Calculated properties

| compound | symmetry | system | lab value | functional | remark | result |
|---|---|---|---|---|---|---|
| Ti3Nb3Al2C4 | P3m1 | - | - | GGA-PBE | - | near-Fermi-level density of states (DOS, window half-width ≈ 0.4 eV) 0.361 states/eV per atom |
| Ba3ZrHf2O9 | P4/mmm | +1% biaxial strain in the (001) plane, other dimensions held | - | GGA-PBEsol | - | average nearest-neighbour interatomic distance 2.260 angstrom; shortest center-to-vertex distance in the O coordination polyhedron 2.068 angstrom; largest O–ligand distance in the first coordination shell 2.100 angstrom |
| TiNbSi2 | P4/mmm | - | - | GGA-PBEsol | doubtful: it includes the strain energy of another functional's geometry | ΔH_f -0.38 eV per atom |
| KNbCl6 | F-43m | - | - | LDA | - | lowest optical phonon frequency at Γ (imaginary shown as negative) -33.20 cm^-1 |
| MgCd3S2Se2 | P3m1 | - | - | r²SCAN | - | Debye temperature Θ_D from the average sound velocity 213.8 K |
| ordered Cd0.8Zn0.2Te | Cm | (001)-plane biaxial strain: -1% | - | GGA-PBEsol | - | largest Zn–ligand distance in the first coordination shell 2.656 angstrom; relative change in the (001) interplanar spacing 1.117 % |
| cinnabar-type HgSe | - | - | HgSe (F-43m): band gap = 0.0 eV (zero-gap material) | HSE06 | - | calculated minimum direct energy gap 1.120 eV |
| K2Ge2Si2O7 | P-3m1 | - | - | SevenNet-0 (machine-learned potential) | - | Voigt–Reuss–Hill shear modulus 26.26 GPa; Hill-averaged Young's modulus 66.35 GPa; Poisson's ratio (Voigt–Reuss–Hill average) 0.263; polycrystalline longitudinal sound velocity 5.047 km/s; transverse sound velocity v_t of the polycrystalline aggregate 2.861 km/s; Debye temperature Θ_D from the average sound velocity 379.1 K |
| AlP | R-3m | - | - | LDA | doubtful | directional harmonic mean hole mass ⟨1/m_h*⟩⁻¹ 0.308 m0 |
| NaLiTa2O6 | Pmm2 | - | - | LDA | - | V/N 12.1 A^3/atom |
| Ga7AlP2As6 | R3 | (0001)-plane biaxial strain: -1.2% | - | PET-OMat-S+D3(BJ) (machine-learned potential) | - | V/N 20.0 A^3/atom |
| Al2PbSnO6 | Pmm2 | - | - | SevenNet-l3i5 (machine-learned potential) | - | lowest optical phonon frequency at Γ (imaginary shown as negative) -291.5 cm^-1 |
| ordered Mg0.5Zn0.5O | R-3m | - | - | rigid-ion Morse (force field) | - | V/N 9.3 A^3/atom |
| Bi2RuAlO6 | R-3 | - | - | RPBE | - | near-Fermi-level density of states (DOS, window half-width ≈ 0.2 eV) 0.432 states/eV per atom; spin polarisation in the vicinity of the Fermi level -89.65 %; maximum local spin moment 0.697 μ_B |
| cubic TiH2 | - | (110)-plane biaxial strain: -1.5% | - | GGA-PBE | without LO-TO splitting | maximum zone-center phonon frequency (no LO-TO splitting) 1334 cm^-1 |
| cubic SrTiO3 | - | (001)-plane biaxial strain: -0.8% | unstrained SrTiO3 (cubic perovskite, Pm-3m): smallest direct gap = 3.75 eV (Γ-Γ) | GW (G₀W₀@PBE) | - | calculated minimum direct energy gap 3.615 eV |
| Pb2SnSe3 | Cmmm | - | - | PET-OMAD-S (machine-learned potential) | - | V/N 27.8 A^3/atom |
| antifluorite Be2C | - | -0.75% [111] uniaxial strain | - | GGA-PBE | - | directional harmonic mean hole mass ⟨1/m_h*⟩⁻¹ 0.299 m0 |
| 4H-SiC | - | (0001)-plane biaxial strain: +1% | unstrained SiC (4-layer polytype, P63mc): density = 3.2 g/cm³ (ceramic, sintered, mixed 4H/6H, powder with 1.69 wt% O); unstrained SiC (4H, P63mc): a = 3.08 Å (may contain about 1 at% Al, X-ray diffraction) | GGA-PBE | - | lattice parameter along the a axis 3.125 angstrom; unit-cell parameter c 10.11 angstrom; calculated density 3.115 g/cm3; average nearest-neighbour interatomic distance 1.904 angstrom; shortest center-to-vertex distance in the Si coordination polyhedron 1.901 angstrom; largest Si–ligand distance in the first coordination shell 1.910 angstrom |
| CrPbO4 | Cmmm | (001)-plane biaxial strain: +0.5% | - | GGA-PBEsol | - | largest Pb–ligand distance in the first coordination shell 2.221 angstrom; relative change in the (001) interplanar spacing -0.370 % |
| ordered Ge0.3Si0.7 | Cm | - | - | SevenNet-l3i5 (machine-learned potential) | - | ΔH_f 0.00 eV per atom |
| Ni | - | - | volume = 10.94 Å³/atom (diffraction) | revPBE | - | V/N 11.1 A^3/atom |
| K4AgAuP2 | C2/m | C2/m-ordered, unlike-pair fraction 33% | - | r²SCAN | doubtful: it includes the strain energy of another functional's geometry | energy relative to the C2/m ordering with 100% unlike pairs 1.385 meV per atom |
| PbSiO3 | Pm-3m | (111)-plane biaxial strain: -1.6% | unstrained PbSiO3 (alamosite, P2/c): size of the birefringence = 0.021 (single crystal, at 589 nm); unstrained PbSiO3 (monoclinic): refractive index = 1.961 (at 589 nm, single value) | PBE+D3(BJ) | - | ε_∞ (isotropic average) 5.833; mean long-wavelength refractive index 2.415; birefringence Δn (n_e − n_o) -0.002 |